Computed values

InFeF₆ [P1̄, triclinic], uniaxial strain ε = -0.5% along [112̄0] by DFT-r2SCAN → volume per atom 13.6 Å^3/atom
Sr3Au2Mg2P4 [P-3m1] by PET-OMAD-S (machine-learned potential) → wavenumber of the lowest-lying optical phonon at the Brillouin zone centre (negative if imaginary) 46.25 1/cm
Hf2TiPt9 [P-3m1], -1.5% biaxial strain in the (0001) plane by PET-OMAD-S (machine-learned potential) → strain-induced change in total energy 10.56 meV/atom, avg. in-plane stress (+ = tension) -7.653 GPa
CaCo2SiGe [I4mm] by vdW-DF-cx → theoretical electronic band gap 0.00 eV
YPtSn [P63mc] by DFT-HSE06 → enthalpy of formation -1.19 eV atom⁻¹
Zr₃RuZn₂ [P4/mmm, tetragonal] by DFT-r2SCAN → electronic DOS in a window of about ±0.2 eV centered on the Fermi energy 0.366 states/eV per atom
BaCd2CuO4 [Amm2] by DFT-PBEsol → electronic DOS in a window of about ±0.4 eV centered on the Fermi energy 0.265 states/eV per atom, maximum zone-centre vibrational frequency of the computational cell 590.9 1/cm
HfN [P6̄2m, hexagonal] by TPSS (remark: doubtful: it includes the strain energy of another functional's geometry) → enthalpy of formation -1.56 eV atom⁻¹ [expt.: HfN (B1, Fm-3m): formation enthalpy -88.2 kcal/mol (298 K)]
Ti2P [P-62m] by revTPSS → volume per atom 14.5 Å^3/atom
Na2HgGeSSe3 [Cm] by DFT-PBEsol → θD from elastic constants 160.1 K
Ba2AuIn3 [Cm], +3% biaxial strain in the (001) plane by DFT-r2SCAN → volume per atom 32.2 Å^3/atom
Al₇NP₆ [I4̄m2, tetragonal], at the lattice parameters of Ga₇NP₆ by DFT-HSE06 (remark: without LO-TO splitting) → highest Γ-point phonon frequency 546 1/cm
CsRbSn2O3 [R-3m], at 1.5 GPa by DD-r2SCANH → theoretical minimum vertical band gap 2.300 eV
TaZr₂S₆ [P3̄m1, trigonal] by HISS+SOC → electronic DOS in a window of about ±0.2 eV centered on the Fermi energy 0.246 states/eV per atom
Gd₃ScO [Pm3̄m, cubic], pressure: 3 GPa by DFT-PBEsol (remark: not the ground state) → volume per atom 21.6 Å^3/atom
wurtzite ZnS by DFT-PBEsol → wavenumber of the lowest-lying optical phonon at the Brillouin zone centre (negative if imaginary) 69.10 1/cm, average high-frequency dielectric constant 6.021, zero-frequency electronic refractive index (directional average) 2.454, double refraction (ne − no) 0.026 [expt.: ZnS (phase not stated): electronic permittivity 5.13, refractive index 2.37 (single value); ZnS (wurtzite, P63mc): size of the birefringence 0.02]
Ir₂Cu₂Rh [C2/m, monoclinic] by HSE03 → volume per atom 13.3 Å^3/atom
Mo2Ge [P-31m] by DFT-HSE06 → electronic DOS in a window of about ±0.4 eV centered on the Fermi energy 0.400 states/eV per atom
ordered In₀.₂₅Ga₀.₂₅Al₀.₅Sb₀.₇₅As₀.₂₅ [Cm, monoclinic] by DFT-r2SCAN (remark: doubtful: the gap is so narrow that the bands may be inverted) → hole eff. mass (directional harmonic avg.) 0.082 mₑ
BaTiS₃ [Cmmm, orthorhombic] by DFT-PBEsol (remark: without LO-TO splitting) → highest Γ-point phonon frequency 356 1/cm [expt.: BaTiS3 (hexagonal room-temperature phase, P63cm): highest zone-centre phonon 385 cm⁻¹ (300 K, polarized Raman)]
Hf₂V₃Mn [R3̄m, rhombohedral] by MACE-MPA-0 (machine-learned potential) (remark: without LO-TO splitting) → highest Γ-point phonon frequency 226 1/cm
Nb₇Pt [I4/mmm, tetragonal] by DFT-PBEsol (remark: without LO-TO splitting) → highest Γ-point phonon frequency 240 1/cm
Ni₂In [Fd3̄m, cubic] by DFT (LDA) (remark: without LO-TO splitting) → highest Γ-point phonon frequency 346 1/cm
Zn2STe [P-4m2], +1.6% uniaxial strain along [001], other dimensions held by DFT-r2SCAN → nearest-neighbor distance averaged over all atoms 2.459 angstrom, d_min(S–first shell) 2.408 angstrom, longest S–neighbour distance in the first coordination sphere 2.408 angstrom
GaAl₂P₂As [I4̄m2, tetragonal] by PBEsol+D3(BJ) → hole eff. mass (directional harmonic avg.) 0.264 mₑ, polycrystalline shear modulus in the Voigt-Reuss-Hill approximation 44.75 GPa, Young's modulus (Voigt–Reuss–Hill average) 114.5 GPa, second-order elastic constant C11 155.9 GPa, second-order elastic constant C12 37.62 GPa
ordered Cd₀.₄Zn₀.₆S₀.₆Se₀.₄ [Imm2, orthorhombic] by TASK → electron effective mass m* 0.20 mₑ
KScTe₂ [R3̄m, rhombohedral] by DFT-PBEsol → hole eff. mass (directional harmonic avg.) 0.265 mₑ, polycrystalline shear modulus in the Voigt-Reuss-Hill approximation 19.87 GPa, Young's modulus (Voigt–Reuss–Hill average) 49.64 GPa, second-order elastic constant C11 62.64 GPa, second-order elastic constant C12 17.61 GPa
CdZn3Se3Te [Cm], -3% uniaxial strain along [001] by DFT-HSE06 → theoretical electronic band gap 1.40 eV
KInC₂O₆ [R3̄, rhombohedral], (0001)-plane biaxial strain: +1.6%, cell clamped out of plane by PET-MAD-S 1.6 (machine-learned potential) → strain-induced change in total energy 3.416 meV/atom, avg. in-plane stress (+ = tension) 2.508 GPa
YInOSe₂ [P4/nmm, tetragonal] by TPSS → theoretical minimum vertical band gap 0.957 eV
ordered Mg₀.₂₅Cd₀.₇₅S₀.₅Te₀.₅ [Fmm2, orthorhombic] by DFT-HSE06 → theoretical minimum vertical band gap 1.704 eV
Pb₃HgSnS₅ [R3m, rhombohedral] by DFT (LDA) (remark: doubtful: it includes the strain energy of another functional's geometry) → enthalpy of formation -0.48 eV atom⁻¹